compound; symmetry; method; remark; computed Eg [eV]; experiment
Ge₄SSe₃; Pmn2₁, orthorhombic; r²SCAN+rVV10; -; 0.8; GeS0.25Se0.75 (alloy, Pnma): band gap 1.27 eV (nanostructure, diffuse reflectance)
Co2GeSi; P21; r²SCAN; -; 0.0; -
AsP₂Sr₃; P-62m, hexagonal; DD-r²SCANH with spin-orbit coupling; -; 1.3; -
skippenite (Bi2TeSe2); R-3m; HSE06; -; 1.2; Bi2TeSe2 (alloy, R-3m): band gap 0.25 eV (ARPES at 10-80 K)
Ba₃GeO₄; Pmn2₁, orthorhombic; HSE06; -; 3.6; -
Sc₄SeTe₅; C2/m, monoclinic; r²SCAN; -; 0.0; -
Cd₂Cs₂S₃; C2/m, monoclinic; HSE06; -; 2.4; -
AlNaS₄Zn₂; I-42m, tetragonal; r²SCAN; -; 3.0; -
Co₂Ir; Cm, monoclinic; r²SCAN; -; 0.0; -
chalcopyrite MgSiP2; I-42d; HSE06; -; 2.0; band gap 2.34 eV (chalcopyrite, UV-vis-NIR transmittance)
OsSbS; P21/c; HSE06; -; 1.9; band gap 1.2 eV (powder, 300 K, handbook value)
β-NOTa; -; HSE06; -; 3.1; band gap 2.4 eV
In3AsSe3; Cm; HSE06; -; 0.9; -
CuPd₂Pt; Cmmm, orthorhombic; r²SCAN; -; 0.0; -
Cd₃Mg₂S₄Se; I-4m2, tetragonal; HSE06; -; 2.7; -
M'-O₄TaY; P2/c, monoclinic; HSE06; -; 5.8; band gap 5.1 eV (powder, absorption edge and luminescence excitation)
As₄BeCdSn₂; I-42m, tetragonal; HSE06; -; 0.7; -
PbCu2FeTe4; I-42m; HSE06; -; 0.0; -
HKO₈P₂V; Pc, monoclinic; r²SCAN+U; -; 1.4; -
Co₂Mg₃Tb₂; Cmmm, orthorhombic; r²SCAN; 4f levels left out; 0.0; -
BaO₆PbTe; P312, trigonal; HSE06; -; 3.5; -
AlCuTe₃Zn; Cm, monoclinic; an optimally tuned hybrid with spin-orbit coupling; -; 2.0; -
TbAgOS; P4/nmm; HSE06; 4f levels left out; 2.2; -
AlAs₄In₃; P-43m, cubic; HSE06; -; 1.0; -